Simulation summary

HSE06 gives S_O in a sheet of GeO (1 out of 16) a calculated largest eigenvalue gap in the neighborhood of the Fermi level of 3.459 eV and a calculated energy separation between the highest filled and lowest empty states of 3.459 eV.
DSH predicts that Cd_Zn (site 2 of 2) in MgSnZn2O4 [Cm] (1 out of 8) has a calculated largest eigenvalue gap in the neighborhood of the Fermi level of 2.437 eV and a calculated energy separation between the highest filled and lowest empty states of 2.437 eV.
HSE06 gives a neutral S interstitial in Hg4S2SeTe [Pmm2] (32-atom cell) a calculated largest eigenvalue gap in the neighborhood of the Fermi level of 0.648 eV and a calculated energy separation between the highest filled and lowest empty states of 0.648 eV.
HSE06 predicts that Sc3InAl2N6 [P-3m1] has a calculated largest eigenvalue gap in the neighborhood of the Fermi level of 2.294 eV and a calculated energy separation between the highest filled and lowest empty states of 2.294 eV.
SOGGA gives As_S (site 2 of 4) in Mg3Zn3S4Te2 [P3m1] (1 out of 12) a calculated largest eigenvalue gap in the neighborhood of the Fermi level of 0.207 eV and a calculated energy separation between the highest filled and lowest empty states of 0.000 eV.
optB88-vdW gives Br substituting for O (site 3 of 3) in Ba5Ta4O15 [P-3m1] (1 in 15) a calculated largest eigenvalue gap in the neighborhood of the Fermi level of 2.734 eV and a calculated energy separation between the highest filled and lowest empty states of 0.000 eV. Experiment gives undoped Ba5Ta4O15 (hexagonal layered perovskite, P-3m1) an optical gap of 3.97 eV (powder, 298 K, UV-vis diffuse reflectance).
HSE06 gives SrBPO5 [P3_1] a calculated largest eigenvalue gap in the neighborhood of the Fermi level of 7.420 eV and a calculated energy separation between the highest filled and lowest empty states of 7.420 eV.
GW (G0W0 from r2SCAN) predicts that Cl_O in SrLa2RuO6 [R-3] (1 out of 24) (remark: doubtful) has a calculated largest eigenvalue gap in the neighborhood of the Fermi level of 1.233 eV and a calculated energy separation between the highest filled and lowest empty states of 1.233 eV.
optB88-vdW gives Sn_Te in rock-salt PbTe [Fm-3m] (1 out of 16) a calculated largest eigenvalue gap in the neighborhood of the Fermi level of 0.283 eV and a calculated energy separation between the highest filled and lowest empty states of 0.000 eV. In the lab, undoped PbTe (rock salt, Fm-3m) shows a band gap of 0.31 eV (300 K).
B3LYP+SOC predicts that Na2TlInS4 [P2/m] has a calculated largest eigenvalue gap in the neighborhood of the Fermi level of 1.833 eV and a calculated energy separation between the highest filled and lowest empty states of 1.833 eV.
HISS predicts that Cs_Rb in Rb2TeO2F4 [I4/m] (1 out of 8) has a calculated largest eigenvalue gap in the neighborhood of the Fermi level of 6.598 eV and a calculated energy separation between the highest filled and lowest empty states of 6.598 eV.
r2SCAN+rVV10 gives Cr_Ga (site 1 of 2) in 3R-GaSe (1 out of 14) a calculated largest eigenvalue gap in the neighborhood of the Fermi level of 0.509 eV. When undoped GaSe (R3m) is measured, the band gap is 2.1 eV (Photoluminescence).
r2SCAN+SOC predicts that Pb substituting for In (site 1 of 2) in ScIn4GaN6 [P3] (1 in 12) has a calculated largest eigenvalue gap in the neighborhood of the Fermi level of 0.897 eV and a calculated energy separation between the highest filled and lowest empty states of 0.000 eV.
HSE06 gives a neutral Se vacancy (site 7 of 7) in Pb7Bi4Se13 [P-1] (48-atom cell) a calculated largest eigenvalue gap in the neighborhood of the Fermi level of 0.579 eV and a calculated energy separation between the highest filled and lowest empty states of 0.579 eV. Experimentally, undoped Pb7Bi4Se13 (monoclinic, C2/m) has a band gap of 0.29 eV.
GW (G0W0 from HSE06) predicts that H6AlO4I [C2/c] has a calculated largest eigenvalue gap in the neighborhood of the Fermi level of 7.229 eV and a calculated energy separation between the highest filled and lowest empty states of 7.229 eV.
HSE06 predicts that N_O in Rb2PuO2Cl4 [C2/m] (x_N = 25%) (remark: doubtful) has a calculated largest eigenvalue gap in the neighborhood of the Fermi level of 2.218 eV.